Calculated properties

Formula  Symmetry  Case  Theory  Remark  Result  measured
monoclinic At3Cd  C2  -  TM  -  volume per atom 43 Å3/atom  -
SnSi3Ge4  P3m1  at 0.5 GPa  r²SCAN  -  lattice constant a 4.004 angstrom; c-axis length 13.22 angstrom; ρ 4.465 g/cm³; mean nearest-neighbour (NN) spacing 2.435 angstrom; d_min(Si–first shell) 2.405 angstrom; longest center-to-vertex distance in the Si coordination polyhedron 2.598 angstrom  -
V5RuGa2  P-4m2  -  PET-OMAD-S (machine-learned potential)  -  wavenumber of the lowest-lying optical phonon at the Brillouin zone centre (negative if imaginary) 127.1 cm^-1  -
CrB-type BNb  Cmcm  -  r²SCAN  -  lattice constant a 3.298 angstrom; lattice constant b 8.744 angstrom; c-axis length 3.167 angstrom; ρ 7.542 g/cm³; mean nearest-neighbour (NN) spacing 2.146 angstrom; d_min(Nb–first shell) 2.409 angstrom  a = 3.298, b = 8.724, c = 3.166 Å (diffraction, on the paper's own axes), density 7.5 g/cm³
rhombohedral ordered GeS0.2Se0.6Te0.2  R3m  +0.5% (0001) biaxial strain  r²SCAN  -  lattice constant a 3.966 angstrom; c-axis length 52.94 angstrom; ρ 5.249 g/cm³; mean nearest-neighbour (NN) spacing 2.649 angstrom; d_min(Te–first shell) 2.763 angstrom; longest center-to-vertex distance in the Te coordination polyhedron 3.262 angstrom  -
perovskite F3KZn  Pm-3m  -  PET-MAD-S 1.6 (machine-learned potential)  -  lattice thermal conductivity at room temperature, averaged over x, y and z 3.451 W/(m·K); average κ_L at room temperature (isotopically pure) 3.464 W/(m·K)  thermal conductivity 5.5 W/(m K) (295 K)
VRh3  Pm-3m  -1.2% uniaxial strain along [001]  HISS  -  density of states within about 0.2 eV of the Fermi energy 0.354 states/eV per atom; Fermi-surface average of v_F 6.893 10⁵ m/s; strain energy 2.060 meV/atom; stress along the uniaxial loading direction (positive for tension) -4.278 GPa  -
triclinic O12Pb5Sn3  P1  +1% (001) biaxial strain  r²SCAN  doubtful  average high-frequency dielectric constant 6.304; polarization-averaged long-wavelength refractive index 2.511  -
trigonal ordered PbS0.25Se0.25Te0.5  P3m1  -  DFT-LDA  -  formation energy -0.3 eV atom⁻¹  -
cubic AgAsBa2  Fm-3m  -  HLE16  doubtful  average high-frequency dielectric constant 17.25; polarization-averaged long-wavelength refractive index 4.153  -
tetragonal Al2Fe3Ga  P4/mmm  -  AM05  doubtful: the cell isn't fully relaxed  formation energy -0.3 eV atom⁻¹  -
double perovskite GeLa2MgO6  -  +1% strain applied along the [11-20] axis  r²SCAN  without LO-TO splitting  top zone-centre optical mode 719 cm^-1  -
rhombohedral CdMgPd3Si  R3m  +0.8% strain applied along the [1-100] axis  r²SCAN  -  c-axis length 11.22 angstrom; ρ 8.259 g/cm³; mean nearest-neighbour (NN) spacing 2.565 angstrom; d_min(Si–first shell) 2.449 angstrom; longest center-to-vertex distance in the Si coordination polyhedron 2.453 angstrom; mean transverse strain ε_trans -0.229 %  -
orthorhombic RuTa  Pnma  -  r²SCAN  -  density of states within about 0.2 eV of the Fermi energy 0.774 states/eV per atom  -
RbGaSbH  P3m1  -  r2SCAN+D3(BJ)  -  hole eff. mass (directional harmonic avg.) 0.140 m₀  -
YCu3Ge  P4mm  on the lattice of YPt3Ge  r²SCAN  -  density of states within about 0.2 eV of the Fermi energy 0.565 states/eV per atom; Drude plasma energy ħω_p averaged over directions 4.683 eV; ω_p (basal plane) 4.593 eV; bare c-axis plasma frequency ω_p,c 4.857 eV; orientation-averaged ρλ product 12.23 10⁻¹⁶ Ω m²; basal-plane ρλ 12.56 10⁻¹⁶ Ω m²  -
monoclinic F8InPt2  C2/m  -  HSE  -  density of states within about 0.4 eV of the Fermi energy 0.173 states/eV per atom  -
rhombohedral Cr3FeMo2  R-3m  -  PET-OMat-S (machine-learned potential)  -  volume per atom 13 Å3/atom  -
sphalerite-type CdTe  -  [110]–[001] shear strain: +0.75%  r²SCAN  -  strain energy 0.120 meV/atom; τ 0.150 GPa  -
Ba3Zn3SbAs2H3  R3  -  GGA-PBEsol  -  electron band mass 0.19 m₀  -
orthorhombic CSn7  Pmm2  -  HSE  -  wavenumber of the lowest-lying optical phonon at the Brillouin zone centre (negative if imaginary) 37.26 cm^-1  -
Y3RuZn2  P4/mmm  -  SevenNet-0 (machine-learned potential)  -  single-crystal elastic constant C44 24.80 GPa; VRH Poisson's ratio 0.348; polycrystalline longitudinal sound velocity 4.152 km/s; polycrystalline shear wave velocity 2.005 km/s; θ_D from the mean sound velocity 239.5 K  -
rhombohedral ordered InAs0.75Sb0.25  R3m  -1% (0001) biaxial strain  GGA-PBEsol  -  strain energy 1.998 meV/atom; avg. in-plane stress (+ = tension) -1.088 GPa  -
β-BMn  -  -1% (100) biaxial strain  HSE  doubtful  volume per atom 9 Å3/atom  unstrained BMn (Pnma): volume 8.59 Å³/atom (300 K, diffraction)
triclinic NOS2  P-1  -  r2SCAN+D3(BJ)  without LO-TO splitting  top zone-centre optical mode 1198 cm^-1  -
tetragonal Al3Cu4Ti  I4/mmm  -  MACE-MPA-0 (machine-learned potential)  -  formation energy -0.2 eV atom⁻¹  -
Mo3Rh2Pt  P-6m2  on the lattice of Mo3Rh2Ni  r²SCAN  without LO-TO splitting  top zone-centre optical mode 237 cm^-1  -
MgAg2SiSe4  I-42m  -  HSE  doubtful  calculated minimum direct band gap 1.450 eV  -
cubic ordered Ta0.5Nb0.5  Fd-3m  -  HSE  -  bulk modulus B 189 GPa  -
GaAl5SbAs5  P3m1  -3% biaxial strain in the (0001) plane  TPSSh  -  calculated bandgap 0.8 eV  -
NaLi2Lu3S6  C2/m  -  GGA-PBEsol  -  volume per atom 20 Å3/atom  -
orthorhombic PtTiZr2  Ama2  lattice fixed to that of TiNb2Pt  r²SCAN  -  intrinsic resistivity at 300 K 56 μΩ·cm  -